Calculated properties

When Mo5N6W [C2/m, #12] is calculated with PET-OMat-S (machine-learned potential) (remark: without LO-TO splitting), the highest optical phonon frequency at Γ is 598 cm^-1.
We ran PBE+D3 on Cd5Pb3Te8 [Cm] (on the lattice of Cd5Hg3Te8) and found that its electron effective mass is 0.30 m_e.
We ran DFT-PBEsol on L12 FeNi3 [Pm-3m] (+2% biaxial strain in the (001) plane) and found that its electronic DOS in a window of about ±0.2 eV centered on the Fermi energy is 0.770 states/eV per atom, its spin polarization around the Fermi energy is -59.49 %, its highest spin moment of any atom is 2.850 μB, its E_strain is 6.855 meV atom⁻¹ and its direction-averaged in-plane stress σip (positive for tension) is 4.984 GPa. When unstrained FeNi3 (Pm-3m) is measured, the ordered moment is 3 μB (for Fe, ordered alloy, approximate value, neutron scattering).
We ran DFT-PBE on hcp platinum [P63/mmc, #194] and found that its electronic DOS in a window of about ±0.2 eV centered on the Fermi energy is 1.992 states/eV per atom and its average Fermi velocity is 3.553 10⁵ m/s.
We ran DFT-PBEsol on TiW3 [C2/m] (-2% uniaxial strain along [010]) and found that its volume per atom is 15.5 Å3/atom.
When Co2Fe2NiPt [Amm2, #38] ((001) plane strained biaxially by +2%) is calculated with vdW-DF, the magnetic moment per atom is 1.67 Bohr magnetons per atom.
When wurtzite boron arsenide ((0001) plane strained biaxially by +2%) is calculated with DFT-PBE, the volume per atom is 14.5 Å3/atom. Measurements on unstrained BAs (F-43m) find a volume of 13.63 Å³/atom (diffraction).
When K2NiF4-type barium orthostannate is calculated with DFT-PBE, the volume per atom is 17.0 Å3/atom. Experimentally, it has a volume of 16.17 Å³/atom (diffraction).
When AlCaLaO4 [I4mm, #107] (biaxially strained by +3% in the (110) plane, cell otherwise fixed) is calculated with DFT-PBE, the E_strain is 22.29 meV atom⁻¹ and the direction-averaged in-plane stress σip (positive for tension) is 9.236 GPa.
When copper aluminum oxide [I-42d, #122] is calculated with DFT-PBE (remark: doubtful), the electronic DOS in a window of about ±0.2 eV centered on the Fermi energy is 0.111 states/eV per atom.
We ran SevenNet-0+D3(BJ) (machine-learned potential) on orthorhombic Ca2Si [Pnma] (-1% uniaxial strain along [010]) and found that its lowest zone-center optical phonon frequency (negative if imaginary) is 79.86 cm^-1.
We ran PBE+D3 on In3GaP2As2 [P-4m2] and found that its ΔHf is -0.28 eV/atom.